First-principles data

Li2Mn3GaO8 (R-3m)
functional: HSE06
largest spin moment on one atom: 2.642 μB

W3MoSe5Te3 (P3m1), under +3% shear between [11-20] and [0001]
functional: GLLB-SC
remark: doubtful
hole mass (harmonic mean over directions): 0.754 m_e

FeCoNi2 (F-43m)
functional: r2SCAN
remark: doubtful: it includes the strain energy of another functional's geometry
energy of formation: -0.02 eV/atom

indium gallium nitride (InGaN2) (Cm)
functional: PBEsol
lattice constant a: 12.33 Å
lattice constant b: 3.347 Å
lattice constant c: 5.840 Å
density: 6.621 g/cm³
mean distance to the nearest neighbour: 1.999 Å
β of the conventional cell: 117.8 °

perovskite-type Mn4C
functional: r2SCAN
density of states within about 0.2 eV of the Fermi level: 0.981 states/eV per atom
spin polarisation near the Fermi level: -49.20 %
largest spin moment on one atom: 4.057 μB

Co-Cu-Sn-Bi compound CoCuSnBi (P3m1), constrained to the AuCuSnBi lattice
functional: PBE
net moment: 0.14 μB/atom

Mo-Rh compound Mo7Rh3 (P3m1)
functional: PET-OMat-S (machine-learned potential)
volume: 15.4 Å³/atom

rutile VO2 (P42/mnm), -3.6% uniaxial strain along [001], other dimensions held
functional: MACE-MPA-0 (machine-learned potential)
energy relative to the unstrained cell: 14.83 meV/atom
uniaxial stress, positive in tension: -12.83 GPa

niobium arsenide (NbAs) (I4_1md)
functional: r2SCAN
density: 7.921 g/cm³
mean distance to the nearest neighbour: 2.624 Å
lattice constant a: 3.457 Å
lattice constant c: 11.78 Å
mean distance from the As site to its 6 nearest neighbours: 2.628 Å
experiment: density = 7.93 g/cm³ (tetragonal), a = 3.45, c = 11.671 Å (single crystal, 295 K, single-crystal X-ray diffraction)

In2GaPAs2 (P3m1)
functional: PBE
lattice constant a: 4.218 Å
lattice constant c: 10.35 Å
density: 4.997 g/cm³
mean distance to the nearest neighbour: 2.529 Å

Au10SnBi (C2), +0.8% uniaxial strain along [100]
functional: PBE
volume: 19.4 Å³/atom

beta-GaSe, (0001) biaxial strain, ε = -1.2%
functional: PBE+D3(BJ)
lattice constant a: 3.732 Å
lattice constant c: 16.06 Å
density: 5.098 g/cm³
mean distance to the nearest neighbour: 2.459 Å
shortest distance from Ga to its first shell of neighbours: 2.449 Å
longest distance from Ga to its first shell of neighbours: 2.470 Å
experiment: unstrained GaSe (hexagonal, P63/mmc): a = 3.755, c = 15.94 Å, density = 5.03 g/cm³

B4P2AsSb (Pmm2), +1% strain applied along the [001] axis
functional: PBEsol0
calculated band gap: 1.99 eV

HgZrNSb (P3m1)
functional: PBE
density: 6.570 g/cm³
mean distance to the nearest neighbour: 2.310 Å
lattice constant a: 4.619 Å
lattice constant c: 5.849 Å
mean distance from the Zr site to its first shell of neighbours: 1.875 Å

Ag-Cu-Sn compound Ag2CuSn (Pm), (001) biaxial strain, ε = -1.2%
functional: r2SCAN
volume: 17.3 Å³/atom

Hf3AlC2 MAX phase (P6_3/mmc)
functional: r2SCAN
density: 10.65 g/cm³
mean distance to the nearest neighbour: 2.380 Å
lattice constant a: 3.281 Å
lattice constant c: 19.61 Å
mean distance from the Hf site to its first shell of neighbours: 2.289 Å
experiment: density = 10.65 g/cm³ (theoretical density from lattice parameters), a = 3.28, c = 19.66 Å

YPbPTe (P4/mmm)
functional: MACE-MPA-0 (machine-learned potential)
energy of formation: -0.73 eV/atom

In4PAs3 (R3m)
functional: r2SCAN
calculated smallest direct gap: 0.258 eV

Ba-Hf-Zn compound BaHfZn2 (P4/mmm), -1% strain applied along the [110] axis
functional: PBEsol
mean transverse strain: 0.177 %

Ba4AlFeNb2O12 (Amm2), +3% uniaxial strain along [010]
functional: r2SCAN
largest spin moment on one atom: 4.080 μB

tantalum tungsten nitride (TaW5N6) (P-6m2)
functional: PBE
density of states within about 0.4 eV of the Fermi level: 0.478 states/eV per atom

magnesium tantalum niobium oxide (MgTaNbO6) (P4_2nm), (001) biaxial strain, ε = +2.25%
functional: MACE-MPA-0+D3(BJ) (machine-learned potential)
energy relative to the unstrained cell: 11.09 meV/atom
mean in-plane stress, positive in tension: 6.590 GPa

TiSeTe, sheet
functional: PBEsol
calculated band gap: 0.00 eV

Ca3F2Br4 (I4/mmm)
functional: LDA
remark: doubtful; without LO-TO splitting
top optical phonon: 517 cm-1